{"formula": "NiAuIn4", "sg": "P4/mmm", "xc": "r2SCAN", "lowest optical phonon at the zone centre (negative if imaginary) [cm⁻¹]": 74.67}
{"formula": "cesium lithium tin chloride (CsLiSnCl6)", "sg": "No. 149", "xc": "rev-vdW-DF2", "formation energy [eV per atom]": -1.5}
{"formula": "As1 Cu1 Na1 O4", "sg": "No. 82", "xc": "PBEsol", "formation energy [eV per atom]": -1.2}
{"formula": "copper(I) dicyanamide (CuC2N3)", "sg": "No. 63", "case": "+2% biaxial strain in the (010) plane", "xc": "HSE06+D3", "longest distance from Cu to its first shell of neighbours [Å]": 1.811, "strain normal to the (010) plane [%]": -1.783}
{"formula": "molybdenum tungsten fluoride (MoWF10)", "sg": "No. 2", "xc": "r²SCAN+rVV10", "volume [Å³ per atom]": 13}
{"formula": "Na3AgBr3I", "sg": "Pm-3m", "xc": "PET-OMAD-S (machine-learned potential)", "volume [Å³ per atom]": 27}
{"formula": "Mg3NSb", "sg": "Pm-3m", "case": "at 15 GPa", "experiment": "Mg3NSb (Pm-3m): smallest direct gap 1.3 eV (film, 295 K, optical absorption onset)", "xc": "HSE06", "calculated smallest direct gap [eV]": 1.518}
{"formula": "Yb-Lu-Co compound YbLu3Co8", "sg": "No. 115", "xc": "optB88-vdW", "remark": "doubtful: it includes the strain energy of another functional's geometry", "formation energy [eV per atom]": -0.3}
{"formula": "K2 S1 Se1", "sg": "No. 186", "case": "+4.5% biaxial strain in the (0001) plane, other dimensions held", "xc": "MACE-MPA-0 (machine-learned potential)", "energy relative to the unstrained cell [meV/atom]": 17.79, "mean in-plane stress, positive in tension [GPa]": 1.736}
{"formula": "TiAl", "sg": "P21/m", "xc": "r²SCAN+rVV10+SOC", "remark": "doubtful", "mean Fermi velocity [10⁵ m/s]": 2.367}
{"formula": "CrCuTe4", "sg": "P2/m", "xc": "PBEsol", "longitudinal speed of sound in a polycrystal [km/s]": 3.041, "transverse speed of sound in a polycrystal [km/s]": 1.691, "elastic Debye temperature [K]": 192.8}
{"formula": "zirconium nickel tin (ZrNiSn)", "sg": "No. 186", "case": "on the lattice of ZrPdSn", "xc": "PBEsol", "density of states within about 0.2 eV of the Fermi level [states/eV per atom]": 0.252, "Drude plasma energy (in the basal plane) [eV]": 1.710, "resistivity times mean free path, ρλ (mean over directions) [10⁻¹⁶ Ω m²]": 70.46, "resistivity times mean free path, ρλ (in the basal plane) [10⁻¹⁶ Ω m²]": 61.18}
{"formula": "Ag-Ni-Cu compound AgNiCu2", "sg": "No. 25", "xc": "PET-OMat-S (machine-learned potential)", "formation energy [eV per atom]": 0.1}
{"formula": "rubidium barium arsenide (RbBaAs)", "sg": "No. 194", "case": "on the lattice of KBaAs", "xc": "evGW@r²SCAN", "calculated smallest direct gap [eV]": 1.814}
{"formula": "F2 Mn2 O1 Sr2 Te2", "sg": "No. 139", "case": "-1% uniaxial strain along [110]", "xc": "HSE06", "lowest optical phonon at the zone centre (negative if imaginary) [cm⁻¹]": 70.67}
{"formula": "Ag2 Bi1 Br2 I4 Tl1", "sg": "No. 1", "xc": "r2SCAN", "remark": "without LO-TO splitting", "highest zone-center phonon frequency [cm⁻¹]": 153}